Simulation summary

Compound	Symmetry	Theory	Volume [Å3/atom]	expt.
monoclinic Ba1 Fe2 N4 Ni2	P21/m	r2SCAN meta-GGA	12.9	-
orthorhombic In4 O27 W8	Cmm2	B3LYP	14.8	-
Ti2GeO6	P321	r²SCAN+rVV10	9.9	-
trigonal Mg1 O4 Y2	P-3m1	r2SCAN meta-GGA	13.0	-
tetragonal C1 Ca1 Ti1	P4/nmm	r2SCAN meta-GGA	20.5	-
orthorhombic Cu3 O3 Si1	Pmma	r2SCAN meta-GGA	11.1	-
tetragonal Al2 C1 Fe6	I4/mmm	r2SCAN meta-GGA	11.4	-
orthorhombic Cu6 O4 Zn1	I222	r²SCAN+U+rVV10	12.2	-
orthorhombic Al1 Co2 Fe4 Ge6 Mg4	Cmm2	r2SCAN meta-GGA	16.1	-
hexagonal B3 Ru7	P63mc	r2SCAN meta-GGA	11.3	volume = 11.37 Å³/atom (diffraction)
tetragonal Ga4 Ge3	I4/mmm	r2SCAN meta-GGA	20.2	-
α-PbO2-type germanium dioxide	-	HSE06 hybrid DFT	9.1	GeO2 (P42/mnm): volume = 9.26 Å³/atom (diffraction)
monoclinic Cu3 Hf1 O5	C2/m	r2SCAN meta-GGA	11.0	-
CuAuGe	Pmm2	r2SCAN meta-GGA	17.4	-
RbCuCoO2	R3m	r²SCAN+U	14.2	-
tetragonal Hf2 Mo1 Tc2 W2 Zn1	P4/mmm	r2SCAN meta-GGA	16.4	-